{"formula": "hexagonal caesium magnesium chloride", "sg": "P63/mmc", "xc": "HSE06", "calculated Eg (direct) [eV]": 6.583, "measured": "band gap 8.5 eV"}
{"formula": "orthorhombic AsB4NP2", "sg": "Pmm2", "xc": "HSE06", "calculated energy gap [eV]": 1.17}